PBE+U gives Al<sub>8</sub>Cd<sub>2</sub>GdIr<sub>2</sub> in Cmcm, #63 a volume of 17.2 Å³ per atom.
PBE predicts that Cu<sub>3</sub>Fe<sub>3</sub>Sn<sub>2</sub> in P-6m2, #187 has a net magnetic moment of 0.89 μB per atom.
PBE gives hexagonal MnCoGe in P63/mmc (+2.4% biaxial strain in the (0001) plane, other dimensions held) a calculated band gap of 0.00 eV.
AM05 predicts that AlIn<sub>3</sub>NSb<sub>3</sub> in Pmm2, #25 (-0.5% equibiaxial strain in (001)) has a calculated band gap of 0.00 eV.
PBEsol gives Ti2W5 in Fmmm (+2% uniaxial strain along [100]) a volume of 15.8 Å³ per atom.
revPBE gives Cu<sub>9</sub>LaMg<sub>2</sub> in P6<sub>3</sub>/mmc, #194 a density of states within about 0.4 eV of the Fermi level of 0.421 states/eV per atom.
SevenNet-0 (machine-learned potential) predicts that AuCo<sub>2</sub>Li<sub>3</sub>O<sub>6</sub> in C2/m, #12 (remark: doubtful: it relaxed to a cell whose proportions differ from the given one's by over 8%) has a volume of 10.4 Å³ per atom.
MACE-MPA-0+D3(BJ) (machine-learned potential) gives alpha-Bi<sub>2</sub>Se<sub>3</sub> a volume of 28.3 Å³ per atom. Experiment gives it a volume of 28.38 Å³/atom (diffraction).
PBEsol predicts that Hg3S2Se in P3m1 has an elastic constant C44 of 12.98 GPa, a Poisson's ratio (Hill average) of 0.378, a longitudinal speed of sound in a polycrystal of 3.151 km/s, a transverse speed of sound in a polycrystal of 1.398 km/s and an elastic Debye temperature of 157.2 K.
WC gives CaO<sub>6</sub>PbRu<sub>2</sub> in I-42m, #121 a calculated band gap of 0.00 eV.
PBEsol gives O<sub>6</sub>Pb<sub>2</sub>ScTa in Amm2, #38 (remark: doubtful) a mean electron effective mass of 0.87 electron masses.
MACE-MPA-0+D3(BJ) (machine-learned potential) gives O<sub>4</sub>SiZr in P2, #3 a volume of 15.4 Å³ per atom. Experimentally, O4SiZr (I41/amd) has a volume of 10.99 Å³/atom (diffraction).
PBEsol+D3(BJ) predicts that CdSSeZn in P3m1, #156 (+1.5% equibiaxial strain in (0001)) has a mean electron effective mass of 0.10 electron masses.
MACE-MPA-0 (machine-learned potential) gives GeSiSn<sub>2</sub> in P2<sub>1</sub>/m, #11 a volume of 28.1 Å³ per atom.
PBE gives CrMo<sub>3</sub>N<sub>4</sub> in P2/m, #10 a density of states within about 0.2 eV of the Fermi level of 0.546 states/eV per atom, a spin polarisation near the Fermi level of -1.94 % and a largest spin moment on one atom of 0.212 μB.
r²SCAN gives glaserite-type O<sub>8</sub>Rb<sub>3</sub>V<sub>2</sub>Y a largest spin moment on one atom of 0.000 μB.